Simulation summary

B1WC run on MgNa4Se6Si2 (C2) finished: calculated smallest valence-to-conduction band gap at the same k-point = 3.832 eV; vs lab value: band gap 2.85 eV (UV-vis-NIR diffuse reflectance)
DFT (LDA) run on C14H10N4O4 (P-1) finished: calculated smallest valence-to-conduction band gap at the same k-point = 2.462 eV
GW (G₀W₀@HSE06) run on AlBN2 (R3m), constrained to the GaBN2 lattice finished: calculated smallest valence-to-conduction band gap at the same k-point = 6.044 eV
DFT-r2SCAN run on HgK2SSe3Si (Cm) finished: calculated smallest valence-to-conduction band gap at the same k-point = 1.357 eV
DFT-HSE06 run on Al3As3In2Sb2 (Imm2), +1.5% biaxial (001) strain at constant perpendicular cell length finished: calculated smallest valence-to-conduction band gap at the same k-point = 0.933 eV, strain energy Es = 5.096 meV per atom, mean biaxial stress (tension positive) = 1.931 GPa
DD-r²SCANH run on CsF6InZn (P312) finished: calculated smallest valence-to-conduction band gap at the same k-point = 10.44 eV
DFT-HSE06 run on Al4CaMg4N8Sr (P1), +2.25% biaxial (001) strain at constant perpendicular cell length finished: calculated smallest valence-to-conduction band gap at the same k-point = 3.429 eV, strain energy Es = 11.63 meV per atom, mean biaxial stress (tension positive) = 6.669 GPa
RS-DDH run on C10H8N2 (P2_1/c) finished: calculated smallest valence-to-conduction band gap at the same k-point = 5.801 eV
DFT-HSE06 run on As2BaNa4 (R-3m) finished: calculated smallest valence-to-conduction band gap at the same k-point = 1.214 eV, hole effective mass (harmonic mean over directions) = 0.612 m_0
DFT (LDA) run on Cl3Si (R-3), +0.75% shear deformation between [1-100] and [11-20] (remark: doubtful: the k-points may have missed a band edge, or a crossing of bands) finished: calculated smallest valence-to-conduction band gap at the same k-point = 5.016 eV
GLLB-SC run on BaSe3Zr (I4/mcm) finished: calculated smallest valence-to-conduction band gap at the same k-point = 1.702 eV
DD-r²SCANH run on MgO3Zn2 (P-3m1), (0001) biaxial strain, ε = +1.6% finished: calculated smallest valence-to-conduction band gap at the same k-point = 4.091 eV; vs lab value: MgO3Zn2 (alloy, P63mc): band gap 3.99 eV (film, optical transmission)
HSE06+D3 run on C12H8AgN5O3 (C2), at 1.5 GPa finished: calculated smallest valence-to-conduction band gap at the same k-point = 3.175 eV
DFT-HSE06 run on CaPtO3 (Cmcm), +0.75% shear strain between [100] and [010] finished: calculated smallest valence-to-conduction band gap at the same k-point = 3.153 eV
DFT-r2SCAN run on C2SiTi (R3m) finished: calculated smallest valence-to-conduction band gap at the same k-point = 1.649 eV
DFT-HSE06 run on As3I2NaO4 (Amm2), external pressure of 2 GPa finished: calculated smallest valence-to-conduction band gap at the same k-point = 1.850 eV, hole effective mass (harmonic mean over directions) = 0.498 m_0